Calculated properties

[PBE+D3(BJ)] In4Al3P7 [R3m] (remark: doubtful: it includes the strain energy of another functional's geometry): formation energy = -0.4 eV per atom
[PBE] Ga7Te10 [R32]: volume = 33 Å3/atom [measured: volume 31.10 Å³/atom (diffraction)]
[MACE-MPA-0 (machine-learned potential)] Sc5N4P [R-3m]: K0 = 163 GPa
[r²SCAN] YAlN2 [C2/m]: electron effective mass m* = 0.33 m₀
[PET-MAD-S 1.6 (machine-learned potential)] Li2TaNbO6 [C2], +1% uniaxial strain along [001]: E_strained − E_unstrained = 0.405 meV atom⁻¹, longitudinal stress in uniaxial tension (+) or compression (−) = 1.073 GPa
[MACE-MPA-0 (machine-learned potential)] CrWVO6 [P-421m], (001) plane strained biaxially by +2.4%, remaining dimensions unchanged: E_strained − E_unstrained = 15.06 meV atom⁻¹, mean biaxial stress (tension positive) = 8.488 GPa
[r²SCAN] thenardite (Na2SO4) [Fddd], +3% biaxial strain in the (001) plane: a-axis lattice constant = 6.012 Å, b-axis lattice constant = 9.981 Å, unit-cell parameter c = 12.09 Å, volumetric mass density = 2.602 g cm⁻³, average distance from each atom to its closest neighbor = 1.716 Å, distance from sodium to the closest atom in its first coordination shell = 2.298 Å [measured: Na2SO4 (Fddd): a = 5.868, b = 9.829, c = 12.302 Å (diffraction, on the paper's own axes); unstrained Na2SO4 (thenardite, Fddd): density 2.7 g/cm³]
[r²SCAN] GaAl2As3 [I-4m2]: direction-averaged hole mass mh (harmonic mean) = 0.219 m₀, G_VRH = 46.18 GPa, Young's modulus (Voigt–Reuss–Hill average) = 115.0 GPa, Poisson's ratio (Voigt–Reuss–Hill average) = 0.245, hardness (Vickers, empirical estimate) = 6.973 GPa
[PBE] Co2AgAl [Fm-3m]: volume = 13 Å3/atom
[MACE-MPA-0 (machine-learned potential)] Cr2Te3 [R-3], ε_biax = +1% in the (11-20) plane: volume = 26 Å3/atom [measured: unstrained Cr2Te3 (P-31c): volume 24.27 Å³/atom (diffraction)]
[PBE+D3] InPS4 [I-4]: theoretical minimum direct band gap = 2.436 eV [measured: band gap 3.44 eV]
[AM05] NbN [Fm-3m]: K0 = 334 GPa [measured: bulk modulus 319 GPa (on a polycrystal)]
[SevenNet-0 (machine-learned potential)] Ca2ZnO3 [P-6m2]: lowest ω_opt(Γ) (< 0 if imaginary) = 80.81 1/cm
[PBEsol+D3(BJ)] ZnSiCl6 [P3]: direction-averaged hole mass mh (harmonic mean) = 3.425 m₀
[PBEsol] SnCdS2 [P4/mmm]: volume = 22 Å3/atom
[revPBE+SOC] Sb2Se2Te, sheet, +0.75% biaxial strain in its plane: direction-averaged hole mass mh (harmonic mean) = 0.505 m₀
[PBEsol] In4Al2P3Sb3 [P3m1], [0001] axis strained uniaxially by +0.75%: E_strained − E_unstrained = 0.439 meV atom⁻¹, longitudinal stress in uniaxial tension (+) or compression (−) = 0.684 GPa
[r²SCAN] Hf6VSiC4 [P-6m2], on the lattice of Ti6VSiC4 (remark: doubtful): magnetic moment per atom = 0.0 μ_B/atom
[PBEsol] Hf3Zr3AlSn [R-3]: volume = 21 Å3/atom
[PET-OMat-S (machine-learned potential)] Ga6AlSb7 [R3m], [0001] axis strained uniaxially by +1.6%: volume = 30 Å3/atom
[PBE] ScReC2 [P63/mmc] (remark: doubtful: it includes the strain energy of another functional's geometry): formation energy = -0.4 eV per atom
[PBEsol] CrNbN2 [P-6m2], moments aligned ferromagnetically: volume = 9 Å3/atom
[PBEsol] HfP2S6 [Fdd2] (remark: doubtful): electron effective mass m* = 1.69 m₀
[PET-MAD-S 1.6 (machine-learned potential)] K2NCl [P-6m2] (remark: without LO-TO splitting): highest-frequency Γ mode without LO–TO splitting = 1515 1/cm